First-principles data

(0001)-oriented Sn2Ti6O surface (space group P-3m1, trigonal), film thickness 4.7 Å | DFT (r2SCAN) | ⟨dNN⟩ 2.264 Å | slab thickness between the outermost nuclei 2.949 Å | minimum distance between any two atoms 2.059 Å
ordered BeZn2Se0.5Te2.5 (space group Cm, monoclinic), neutral Zn monovacancy (V_Zn) (site 3 of 4), pure-element reservoirs, 36-atom supercell | PET-OMAD-S (machine-learned potential) | E_f 1.80 eV
Al5Ag4Ca2 (space group Fmmm, orthorhombic), Sn-for-Al substitution (Sn_Al) (site 3 of 3), substitution level 1/15 | HSE12s | N(E) within ~0.4 eV of EF 0.286 states/eV per atom
Sc2YCaSe4 (space group P2/m, monoclinic), Zr-for-Ca substitution (Zr_Ca), substitution level 1/4 | hybrid DFT (HSE06) | N(E) within ~0.4 eV of EF 0.395 states/eV per atom
calcium hafnate (space group Imma, orthorhombic), neutral Hf monovacancy (V_Hf), pure-element reservoirs, 30-atom supercell | DFT (PBEsol) | E_f 17.70 eV
HfVTa4Si4 (space group P4/m) | DFT (LDA) (remark: doubtful: it includes the strain energy of another functional's geometry) | formation energy referenced to the P4/mbm phases of VTa2Si2 and HfTa2Si2 22.51 meV per atom
Ir3LuB2 (space group P6/mmm, hexagonal), Sc-for-Lu substitution (Sc_Lu), substitution level 1/6 | PET-OMAD-S (machine-learned potential) | energy of substitution 0.02 eV
Ni2Fe7, (0001)-oriented slab, ~7 Å slab cut parallel to {111} of the cubic parent structure, with Co occupying the outermost Fe sites | optPBE-vdW | E_vac − EF 4.48 eV
HfRuFeGa (space group F-43m) | DFT (r2SCAN) | net spin moment 0.23 Bohr magnetons per atom
ordered PbSe0.75Te0.25 (space group Imm2, orthorhombic), In-for-Pb substitution (In_Pb) (site 2 of 3), substitution level 1/16 | hybrid DFT (HSE06) | calculated highest occupied to lowest unoccupied eigenvalue gap 0.000 eV
Ag3CuBa2O4 (space group C2/m, monoclinic) | MACE-MPA-0 (machine-learned potential) | volume per atom 19.0 Å³ per atom
Zn3Au3Ca (space group P6_3/m, hexagonal) | HSEsol | calculated Eg 0.00 eV
NpS (space group Fm-3m) | hybrid DFT (HSE06) | N(E) within ~0.2 eV of EF 0.864 states/eV per atom | degree of spin polarisation around EF 50.13 % | max. atomic spin moment ms 3.294 μ_B; vs expt.: ordered moment = 0.9 μB (for Np)
iron monosilicide (space group Pm-3m, cubic), Ag-for-Fe substitution (Ag_Fe), x_Ag = 3.7% | DFT (PBEsol) (remark: doubtful) | N(E) within ~0.4 eV of EF 0.578 states/eV per atom
NbAsSe5, Mo-for-Nb substitution (Mo_Nb) in a sheet, substitution level 1/4 | HSE12s | N(E) within ~0.4 eV of EF 0.257 states/eV per atom
Al5Cu3Co (space group C2, monoclinic), Hg-for-Al substitution (Hg_Al) (next to 4 Cu), substitution level 1/20 | DFT (PBEsol) | lattice parameter a 5.657 Å | unit cell dimension b 5.658 Å | c-axis lattice parameter 8.988 Å | average bond length at the dopant site (4 nearest neighbors) 2.516 Å | relative variation of the volume per atom 1.169 %